First-principles data

## trigonal Tl₂Pb₂Sb₂Te₃ (P-3m1, trigonal), spin-unpolarized
r2SCAN+rVV10 results
volume: 33.4 Å³ per atom

## orthorhombic IrVO₄ (Pnc2, orthorhombic)
HSE06 results
calculated band gap: 0.41 eV

## KLaTi2O6 (I-42m)
r2SCAN+rVV10 results
formation energy: -3.38 eV per atom

## PdSnF8 (Imm2)
HSE06 results
net magnetic moment: 0.00 μB per atom

## LiNbN2 (Cm)
r2SCAN+rVV10 results
calculated band gap: 1.32 eV

## tetragonal CuAuO (I4/mmm, tetragonal)
HSE06 results
volume: 16.3 Å³ per atom

## monoclinic RbSi₃As₃ (P2/m, monoclinic)
r²SCAN results
net magnetic moment: 0.00 μB per atom

## NiP2 (Pnnm)
PBE results
net magnetic moment: 0.00 μB per atom

## monoclinic Cs₂CdBr₄ (P2₁/m, monoclinic)
PBE results
density: 3.65 g/cm³
energy above competing phases: -11 meV/atom
cohesive energy: 2.56 eV/atom

## Tl2CN2 (C2/m)
r2SCAN+rVV10 results
volume: 20.9 Å³ per atom

## hexagonal MgRh₆As₄ (P-6m2, hexagonal)
r²SCAN results
volume: 15.2 Å³ per atom
experimental value: volume 15.03 Å³/atom (diffraction)

## IrF6 (R-3)
r²SCAN results
density: 5.04 g/cm³
energy above competing phases: -492 meV/atom
cohesive energy: 3.41 eV/atom
experimental value: IrF6 (phase not stated): density 4.82 g/cm³

## tetragonal BaAu₄Ga₄ (P4/mbm, tetragonal), spin-unpolarized
r²SCAN results
density: 10.23 g/cm³
cohesive energy: 3.46 eV/atom
states at Fermi level: 0.247 per eV per atom

## orthorhombic SrMnO₂ (Cmcm, orthorhombic)
r2SCAN+rVV10 results
volume: 14.4 Å³ per atom

## Rb3LuF6 (P21/c)
r²SCAN results
density: 4.44 g/cm³
energy above competing phases: -2 meV/atom
cohesive energy: 4.73 eV/atom

## tetragonal CeMnC (P4₂/mmc, tetragonal)
r²SCAN results
formation energy: -0.22 eV per atom

## orthorhombic C₅H₁₀N₂Cl₂ (Pbcn, orthorhombic)
r2SCAN+D4 results
volume: 10.8 Å³ per atom

## rhombohedral PbMg(CO₃)₂ (R-3, rhombohedral)
r²SCAN results
formation energy: -1.85 eV per atom

## Li2(N3)Br (Ibam)
PBE results
formation energy: -0.59 eV per atom

## rhombohedral Co₃V₃S₈ (R-3m, rhombohedral)
r²SCAN results
formation energy: -0.88 eV per atom

## trigonal CsBe₂F₅ (P31m, trigonal)
HSE06 results
net magnetic moment: 0.00 μB per atom

## rhombohedral RbAsF₆ (R-3m, rhombohedral)
HSE06 results
calculated least direct gap: 8.08 eV

## AgZrF6 (P-1)
PBEsol results
width W of the frontier d bands: 0.50 eV
strongest hopping in the frontier d bands: 0.049 eV
spread of the frontier d orbitals' levels: 0.00 eV

## orthorhombic Cs₂LiVS₄ (Fddd, orthorhombic)
PBE results
formation energy: -1.24 eV per atom